Computed values

Ge6 S2 Se3 Te1 (space group #8); PET-OMAD-S (machine-learned potential); cell volume per atom: 23 Å3/atom
Co2Pd (space group I4/mcm); PBEsol; cell volume per atom: 13 Å3/atom
H3InO3 (space group P21/c); PET-OMat-S+D3(BJ) (machine-learned potential); cell volume per atom: 10 Å3/atom
Bi1 In4 P2 Sb1 (space group #8); r2SCAN; cell volume per atom: 31 Å3/atom
Ga1 In1 S6 Y2 (space group #187), at 4.5 gigapascals; PBEsol; cell volume per atom: 22 Å3/atom
La1 Ni2 P2 (space group #139); PET-OMat-S (machine-learned potential); cell volume per atom: 16 Å3/atom; vs experimental value: volume 15.47 Å³/atom (diffraction)
O4 Si1 Ti1 (space group #216); PBEsol; cell volume per atom: 21 Å3/atom
Au2 K1 O4 Rb1 (space group #38), under biaxial strain of -1% in the (001) plane; PBE+D3 (remark: doubtful: it relaxed to a cell whose proportions differ from the given one's by over 8%); cell volume per atom: 20 Å3/atom
TaReS4 (space group P-6m2), at 1 GPa; rVV10; cell volume per atom: 19 Å3/atom
BaSrHfTiO6 (space group Pmmm), +0.75% uniaxial strain along [001]; PBE; cell volume per atom: 14 Å3/atom
Cd1 Mg2 O4 Zn1 (space group #156), P3m1 atomic arrangement with 10% mixed pairs; PBEsol; cell volume per atom: 13 Å3/atom
ordered Ta0.5Nb0.5N (space group #6), -1% axial strain in the [100] direction; r2SCAN; cell volume per atom: 11 Å3/atom
HfTaNb2C4 (space group P-6m2), -2.25% uniaxial strain along [0001]; PBE; cell volume per atom: 13 Å3/atom
LaBiRu2O6 (space group P4/mmm); PBEsol; cell volume per atom: 12 Å3/atom
Co1 Cu1 Ni1 (space group #107); PBEsol; cell volume per atom: 11 Å3/atom
Al1 As5 Ga2 In2 (space group #8), +1.5% axial strain in the [001] direction; PBEsol; cell volume per atom: 25 Å3/atom
ordered Si0.125Ge0.875 (space group #215); PET-MAD-S 1.6 (machine-learned potential); cell volume per atom: 23 Å3/atom
TiZr2S6 (space group Immm); PBE; cell volume per atom: 20 Å3/atom
Al1 As1 In2 P2 (space group #156); PBE+D4; cell volume per atom: 25 Å3/atom
Ni1 O3 Tl1 (space group #161); PET-OMat-S (machine-learned potential); cell volume per atom: 12 Å3/atom; vs experimental value: Ni1 O3 Tl1 (P21/c): volume 10.66 Å³/atom (diffraction)
Mo1 W2 (space group #164), under biaxial strain of -0.75% in the (0001) plane; EAM (force field); cell volume per atom: 16 Å3/atom
Ga1 Sb1 Ti1 (space group #43), under biaxial strain of +1.6% in the (010) plane; PBEsol; cell volume per atom: 18 Å3/atom
ordered InSb0.5As0.5 (space group #121); PET-OMat-S (machine-learned potential); cell volume per atom: 33 Å3/atom
B11 TiAg (space group P4/nmm); LAK; cell volume per atom: 18 Å3/atom; vs experimental value: TiAg (P4/mmm): volume 17.17 Å³/atom (diffraction)